Within optB88-vdW, a tetragonal HfTi2C2N(110) slab [No. 107] (8.8 Å thick layer) is found to have a mean density of states in a window of roughly ±0.2 eV centred on EF of 0.242 states/eV per atom.
a monoclinic Ba2InPbP(010) slab [No. 11] (9.5 Å thick layer) was studied in BEEF-vdW (remark: doubtful: it includes the strain energy of another functional's geometry), where its surface energy γ equals 0.6 J m⁻².
Within r²SCAN, monoclinic Sr2WO5 [No. 5] is found to have an arithmetic mean of the Voigt and Reuss shear moduli of 22.48 GPa, a modulus of elasticity (Hill average) of 60.29 GPa, a VRH Poisson's ratio of 0.341, a longitudinal wave velocity of the polycrystalline aggregate of 4.218 km/s, a S-wave velocity of the polycrystalline material of 2.073 km/s and a Debye temperature from elastic wave velocities of 267.4 K.
Within BEEF-vdW, monoclinic Y2GeO5 [No. 15] (remark: doubtful: it includes the strain energy of another functional's geometry) is found to have an enthalpy of formation of -3.0 eV atom⁻¹.
The (010) surface of SrNiF4 [Cmc21] (7.2 Å film) was studied in HSE (remark: not the ground state), where its electron affinity χ equals 2.1 eV.
The point defect Na_Ge in Heusler MnCo2Ge (Na doping level: 25%) was studied in LDA, where its mean density of states in a window of roughly ±0.4 eV centred on EF equals 0.686 states/eV per atom, its spin polarisation in the vicinity of the Fermi level equals 48.81 %, its total spin moment per cell equals 17.24 Bohr magnetons and its maximum site-projected spin moment equals 2.815 Bohr magnetons.
Within GGA-PBEsol, orthorhombic Mo2RhCo [No. 47] is found to have a bulk elastic modulus of 289 GPa.
Within r2SCAN+D3(BJ)-ATM, monoclinic WMoS4 [No. 8] is found to have a computed maximum gap around the Fermi energy of 1.067 eV and a computed energy separation between the highest filled and lowest empty states of 1.067 eV. In the lab, WMoS4 (alloy, P63/mmc) shows a band gap of 1.4 eV (photoluminescence at ambient conditions).
The point defect Ag_Cd (site 2 of 2) in monoclinic Cd3Hg2Se5 [No. 8] (1 of 9 replaced) was studied in GGA-PBEsol, where its substitution energy equals 1.5 eV.
Within GGA-PBEsol, the point defect Lu_Y in hexagonal Mg3Y3CuZnAl [No. 174] (1 of 9 replaced) is found to have a mean density of states in a window of roughly ±0.4 eV centred on EF of 0.752 states/eV per atom.
The (10-10) surface of Na6OTe2 [P-3m1] (11.8 Å film) was studied in r²SCAN, where its electron affinity χ equals 2.9 eV.
a rhombohedral SrSnS3(11-20) slab [No. 148] (10.2 Å thick layer) was studied in MS0 (remark: doubtful: it includes the strain energy of another functional's geometry), where its surface energy γ equals 0.4 J m⁻².
rhombohedral Y4AuCu2Zn [No. 166] was studied in BLYP (remark: doubtful: it includes the strain energy of another functional's geometry), where its enthalpy of formation equals -0.5 eV atom⁻¹.
a trigonal CdZn2STe2(11-20) slab [No. 156] (8.5 Å thick layer) was studied in PBEsol+D3(BJ), where its electron affinity χ equals 3.7 eV.
Within HISS, the (010) surface of MgZn2Te3 [Cmc21] (11.4 Å film) is found to have an electron affinity χ of 3.0 eV.
Within r²SCAN, the point defect Ag_Au (site 1 of 3) in rhombohedral Ca3Au4 [No. 148] (1 of 16 replaced) is found to have a substitution energy of 1.0 eV.
The (10-10) surface of Sc2TiZn6 [P6/mmm] (6.4 Å film) was studied in HSE, where its total magnetic moment per atom equals 0.4 μB/atom.
Within LDA, a trigonal CdZn2Se3(11-20) slab [No. 156] (6.1 Å thick layer) (remark: doubtful: it includes the strain energy of another functional's geometry) is found to have a surface energy γ of 0.5 J m⁻².
rhombohedral CoGaB2O6 [No. 148] was studied in LDA, where its computed maximum gap around the Fermi energy equals 1.195 eV and its computed energy separation between the highest filled and lowest empty states equals 1.195 eV.
Within GGA-PBEsol, the point defect Fe_W in tetragonal WMoNi2 [No. 123] (1 of 8 replaced) (remark: doubtful) is found to have a total spin moment per cell of 2.51 Bohr magnetons.
a tetragonal RhNi4(110) slab [No. 87] (7.9 Å thick layer) was studied in GGA-PBEsol, where its total magnetic moment per atom equals 0.7 μB/atom.
Within r2SCAN+rVV10, the point defect Fe_Mn in tetragonal Y2MnSe4 [No. 141] (1 of 4 replaced) (remark: doubtful: the cell isn't fully relaxed) is found to have a substitution energy of 1.6 eV.
Within rVV10, a two-dimensional (2D) nanosheet of monoclinic SnMoSe4 [No. 8] (1L nanosheet) is found to have a work function of 5.5 eV.
an orthorhombic Li2SnO3(100) slab [No. 36] (5.0 Å thick layer) was studied in PET-MAD-S 1.6 (machine-learned potential), where its surface energy γ equals 0.7 J m⁻².
Sb substituting for S (site 1 of 3) in monoclinic Ga2S3 [Cc] (1 in 24) was studied in HSE, where its lattice constant a equals 11.31 angstrom, its cell length b equals 6.594 angstrom, its cell parameter along the c axis equals 7.157 angstrom, its average distance from the impurity site to the 3 nearest atoms equals 2.603 angstrom and its volume change per atom equals 2.127 %.
Within GGA-PBEsol, the (100) surface of CoPt2Cu [I4/mmm] (3.8 Å film) is found to have a work function of 5.4 eV.
The point defect Sn_In in orthorhombic InGa3N2As2 [No. 35] (1 of 4 replaced) was studied in HSE, where its mean density of states in a window of roughly ±0.4 eV centred on EF equals 0.071 states/eV per atom.
The (110) surface of Fe3Co2Pd [P4/mmm] (7.7 Å film) was studied in rMS-RPBEl (remark: doubtful: it includes the strain energy of another functional's geometry), where its surface energy γ equals 2.3 J m⁻².
monoclinic MgHgS2 [No. 8] was studied in PET-MAD-S 1.6 (machine-learned potential), where its bulk elastic modulus equals 56 GPa.
Within GGA-PBEsol, a tetragonal Pb3Sn2S4Se(100) slab [No. 107] (6.2 Å thick layer) (remark: doubtful: the gap is so narrow that the bands may be crossed or inverted) is found to have a computed minimum direct band gap of 0.518 eV.
Within PET-OMAD-S (machine-learned potential), rhombohedral V3Ru2Ga2 [No. 166] is found to have an enthalpy of formation of -0.3 eV atom⁻¹.
The point defect Na_Sr in rhombohedral RaSrBr4 [No. 166] (1 of 4 replaced) was studied in r²SCAN, where its substitution energy equals 4.8 eV.